Zr4Pt3NiGe4 in R3m / mTASK / calculated E_gap 1.2 eV
AsB3PSb in No. 44, at 3 GPa / HSE06 / calculated E_gap 1.2 eV
TiRuIrIn in F-43m / mBEEF / calculated E_gap 0.0 eV
B11 TiAg in P4/nmm / vdW-DF / calculated E_gap 0.0 eV
MgTi2Ir3 in P4/mmm / HISS / calculated E_gap 0.0 eV
CdGa4SSb4 in No. 160 / PBEsol / calculated E_gap 0.0 eV
GaBP2 in R3m, +1% biaxial strain in the (10-10) plane / HLE17 / calculated E_gap 1.3 eV
Hg2Zn3Se5 in R3m / GW (G0W0@r2SCAN) / calculated E_gap 0.6 eV
AlAs4Ga6P3 in No. 160 / HSE06 / calculated E_gap 1.8 eV
LaMoN3 in Pmc21 / HSE06 / calculated E_gap 1.5 eV
Ag3CaGa2 in No. 65, +1% biaxial strain in the (001) plane / MS2 / calculated E_gap 0.0 eV
B2CoFe in No. 38 / HSE06 / calculated E_gap 0.0 eV
GeHf2 in No. 140, -1% biaxial strain in the (001) plane / HSE06 / calculated E_gap 0.0 eV [expt.: unstrained GeHf2 (I4/mcm): band gap = 0 eV (metallic, no gap)]
As2CuLa in No. 166 / LDA / calculated E_gap 0.0 eV
F3Na3O3Te in No. 146 / r2SCAN+D4 / calculated E_gap 3.4 eV
B2BaIr3 in No. 191 / AM05+U / calculated E_gap 0.0 eV
AlBP2 in No. 31, +0.8% uniaxial strain along [001] / HSE06 / calculated E_gap 1.3 eV
Fr2ZnF5 in P4/mmm, +2% uniaxial strain along [110], other dimensions held / r²SCAN / calculated E_gap 0.0 eV
magnesium boron nitride in No. 123, +1% biaxial strain in the (001) plane / revPBE0 / calculated E_gap 1.9 eV
rock-salt NaBr in Fm-3m / HSE06@PBE / calculated E_gap 5.3 eV [expt.: band gap = 7.4 eV]
B2 RuTi in Pm-3m / WC / calculated E_gap 0.0 eV [expt.: band gap = 0 eV (B2, a metal, no gap)]
TaTiMo10 in C2/m / HSE03 / calculated E_gap 0.0 eV
Pb3SeTe2 in No. 71 / HSE06 / calculated E_gap 1.0 eV
S5SeW2Zr in No. 8, +0.75% biaxial strain in the (001) plane / rev-vdW-DF2 / calculated E_gap 0.0 eV